Task: estimate the DFT-r2SCAN result for the lanthanum yttrium carbide La<sub>3</sub>YC<sub>6</sub> (R3c, no. 161).
Answer: theoretical band-gap energy 0.0 eV

Task: estimate the DFT-r2SCAN result for the titanium niobium telluride TiNb<sub>4</sub>Te<sub>4</sub> (I4/m, no. 87).
Answer: theoretical band-gap energy 0.0 eV

Q: What does DFT-HSE06 give for geikielite (magnesium titanate) (R-3, no. 148)?
A: The theoretical band-gap energy is 5.3 eV.
In experiments on it, the band gap is 3.7 eV (298 K).

Q: What does DFT-HSE06 give for lead bromide iodide (Pnma, no. 62)?
A: The theoretical band-gap energy is 3.3 eV.

Q: What does DFT-r2SCAN give for the sodium thallium sulfide NaTlS (R-3m, no. 166)?
A: The theoretical band-gap energy is 2.0 eV.

Task: estimate the r2SCAN+rVV10 result for Sr2GaSn (Amm2).
Answer: theoretical band-gap energy 0.0 eV

Q: What does DFT-HSE06 give for tetragonal strontium zirconate (I4/mcm, no. 140)?
A: The theoretical band-gap energy is 5.2 eV.

Q: What does HSE06 with spin-orbit coupling give for BaBiO<sub>2</sub>Cl (Cmcm, no. 63)?
A: The theoretical band-gap energy is 4.1 eV.
Experiment gives it a band gap of 3.71 eV (powder, UV-vis diffuse reflectance).

Q: What does DFT-HSE06 give for the lithium calcium bismuth selenide LiCa<sub>2</sub>BiSe<sub>4</sub> (Pm, no. 6)?
A: The theoretical band-gap energy is 2.0 eV.

Q: What does DFT-HSE06 give for the zinc chromium selenide ZnCr<sub>2</sub>Se<sub>4</sub> (Fd-3m, no. 227)?
A: The theoretical band-gap energy is 1.1 eV.
When it is measured, the optical gap is 1.28 eV (spinel, optical measurement).

Task: estimate the DD-RSH-CAM with spin-orbit coupling result for LiAlI4 (I-4).
Answer: theoretical band-gap energy 5.5 eV

Q: What does DFT-HSE06 give for barium iron niobate (P4/mmm, no. 123)?
A: The theoretical band-gap energy is 1.6 eV.

Q: What does DFT-r2SCAN give for the lithium strontium nickel phosphide Li<sub>2</sub>SrNi<sub>2</sub>P<sub>2</sub> (R-3m, no. 166)?
A: The theoretical band-gap energy is 0.0 eV.

Q: What does DFT-HSE06 give for Zn3SbBr3 (R3m)?
A: The theoretical band-gap energy is 2.1 eV.

Q: What does DD-r2SCANH with spin-orbit coupling give for Sr3Sc2O5I2 (I4/mmm)?
A: The theoretical band-gap energy is 6.1 eV.

Task: estimate the DFT-HSE06 result for yttrium indium oxide (P6<sub>3</sub>cm, no. 185).
Answer: theoretical band-gap energy 3.6 eV
When YInO3 (P63cm) is measured, the band gap is 3.8 eV (powder, diffuse reflectance edge).